Formula  Symmetry  System  experimental value  Method  Calculated smallest direct gap [eV]
Hg3ZnS2Te2  Pmm2  on the lattice of Cd3ZnS2Te2  -  HSE06 hybrid DFT  0.266
Mg5CdZn2O8  P4/mmm, #123  10 GPa  -  r2SCAN+D3(BJ)  3.748
β-lithium antimonide  -  +2% biaxial strain parallel to (001)  Li3Sb (Fm-3m): smallest direct gap = 3.1 eV (film, optical)  PBE0  3.482
Li3MoO3F3  R3, #146  -  -  DD-r2SCANH  7.690
Zr2Pt2SnSi  R3m, #160  keeping the Zr2Pt2GeSi lattice  -  HSEsol  1.896
RaAuSF  P4/nmm  -  -  DFT (PBEsol)  0.322
HfSn2GeO8  C2/m, #12  keeping the HfTi2GeO8 lattice  -  HSE06 hybrid DFT  4.790
Sr2Zn3CdO6  C2, #5  keeping the Ba2Zn3CdO6 lattice  -  HISS+SOC  3.144
PbMg2S2Se  Cmc21, #36  -  -  HSE06 hybrid DFT  2.771
Ca2TeH2  I4/mmm, #139  -  -  HSE06 hybrid DFT  2.590
ScAlN2  R-3m, #166  10 GPa  -  HSE06 hybrid DFT  3.824
Sr2Mn2OTe2F2  I4/mmm, #139  -1.5% axial strain along [110] at fixed cross-section  -  DFT (PBEsol)  0.627